Calculations on tetragonal tungsten disilicide(001) surface (thickness t = 7.9 Å) with DFT-PBE yield a work function φ of 4.52 eV. Experimentally, WSi2 (I4/mmm) has a work function of 4.62 eV. Calculations on Sn$_{Ta}$ in TaGeSi (#153) (1 of 9 replaced) with LAK (remark: doubtful: it includes the strain energy of another functional's geometry) yield an energy of substitution of 5.31 eV. Calculations on Zr$_{Ti}$ in a sheet of TiSe$_2$ (titanium diselenide) (1 of 12 replaced) with DFT-PBE yield an ionization potential of 5.37 eV. Calculations on Ag$_{Ir}$ in intermetallic IrRh$_2$Sn (#139) (1 of 8 replaced) with PET-OMAD-S (machine-learned potential) yield an energy of substitution of 0.01 eV. Calculations on vanadium on the W site in ordered W$_{0.5}$Mo$_{0.5}$O$_3$ (#103) (1 of 4 replaced) with LAK (remark: doubtful: it includes the strain energy of another functional's geometry) yield an energy of substitution of 2.09 eV. With PET-OMat-S+D3(BJ) (machine-learned potential), we obtain for neutral I$_{S}$ in SbSI (antimony sulfoiodide) (#62) (pure-element reservoirs, 24-atom supercell) a formation energy E$_f$ of 0.71 eV. With DFT-PBEsol, we obtain for Ca$_4$Sb$_2$Se(11$\bar{2}$0) surface (#187) (thickness t = 7.4 Å) a calculated energy band gap of 0.67 eV. Calculations on Ni$_{Cu}$ in intermetallic CuAl$_4$ (#139) (1 of 5 replaced) with DFT (LDA) (remark: doubtful: it includes the strain energy of another functional's geometry) yield an energy of substitution of -0.90 eV. With PBE+U, we obtain for O$_{F}$ (site 5 of 5) in K$_4$CuAlF$_8$ (potassium copper aluminum fluoride) (#12) (with 12.5% oxygen) a calculated energy separation between the highest filled and lowest empty states of 0.158 eV. With DFT-PBE, we obtain for Nb$_3$Ta$_3$CP$_5$ (#155) (remark: doubtful: the cell and its end members may not have kept one structure) a TaNbC$_2$–TaNbP$_2$ mixing energy (P$\bar{6}$m2 endmembers as reference) of 48.10 meV per atom. With DFT (LDA), we obtain for a neutral H interstitial in CuSe2 (Pnnm) (24-atom cell, Se-rich) (remark: doubtful: it includes the strain energy of another functional's geometry) a formation energy E$_f$ of 0.37 eV. With DFT-PBE, we obtain for the (100) surface of PdNiGeSi (Pmn21) (5.1 Å film) (remark: doubtful) an electronic density of states near the Fermi level (within about 0.2 eV) of 0.432 states/eV per atom. With HSEsol, we obtain for neutral Vac$_{Mg}$ in MgScGaO$_4$ (magnesium scandium gallium oxide) (#74) (calculated in a cell of 28 atoms) a calculated maximum bandgap in the neighbourhood of the Fermi energy of 2.498 eV, a calculated energy separation between the highest filled and lowest empty states of 1.417 eV, a net magnetic moment of the simulation cell (spin only) of 2 μ_B and a largest local spin magnetic moment μ$_{spin}$ of 0.439 μ_B. With MS2, we obtain for WGeSi(100) surface (#107) (thickness t = 8.1 Å) (remark: doubtful: it includes the strain energy of another functional's geometry) a surface formation energy of 2.58 J/m^2. Calculations on D019 MoCo3 (P63/mmc) with DFT-r2SCAN (remark: doubtful: it includes the strain energy of another functional's geometry) yield a formation energy per atom of 0.11 eV atom⁻¹. In the lab, it shows a formation enthalpy of -21.2 kJ/mol (298 K, solid-electrolyte emf data). With BLYP, we obtain for antifluorite lithium sulfide(110) surface (thickness t = 8.1 Å) a calculated energy band gap of 3.63 eV. Calculations on a 2D sheet of PbSnBr$_4$ (lead tin bromide) (#12) (number of layers: 1) with rev-vdW-DF2 yield a mean NN distance of 3.021 angstrom, an out-of-plane distance between the outermost atoms of 3.431 angstrom, a unit-cell parameter a of 4.345 angstrom and a b-axis lattice constant of 7.527 angstrom. Calculations on a film, in (100) orientation, of intermetallic PdNi (approximately 13 Å thick, {111} in cubic notation, with copper replacing the outermost palladium) with DFT-PBEsol yield a work function φ of 4.95 eV. With DFT-PBEsol, we obtain for monoclinic CoSb2 (P21/c) an electronic density of states near the Fermi level (within about 0.4 eV) of 0.275 states/eV per atom. With DFT-PBEsol, we obtain for the (10-10) surface of Al6SbP2As3 (P31m) (6.0 Å film) a CBM depth below vacuum of 4.54 eV. With DFT (LDA), we obtain for the (010) facet of PtNiSi$_2$ (platinum nickel silicide) (#26) (thickness t = 17.2 Å) a work function φ of 4.97 eV. Calculations on TiZrGe$_2$Si$_2$(100) surface (#5) (thickness t = 8.7 Å) with DFT-PBEsol yield a mean NN distance of 2.558 angstrom, an extent of the slab's atomic coordinates along the surface normal of 6.749 angstrom and a shortest interatomic distance of 2.404 angstrom. Calculations on W$_3$Ge$_2$Si$_4$(100) surface (#42) (thickness t = 4.6 Å) with SevenNet-0 (machine-learned potential) yield a surface formation energy of 1.05 J/m^2. With DFT-PBE, we obtain for Pb$_{Ti}$ in Sc$_3$TiN$_4$ (scandium titanium nitride) (#221) (1 of 4 replaced) a unit-cell parameter a of 4.506 angstrom, an avg. dopant–NN distance (6 neighbors) of 2.490 angstrom and a volumetric strain based on volume per atom of 4.768 %.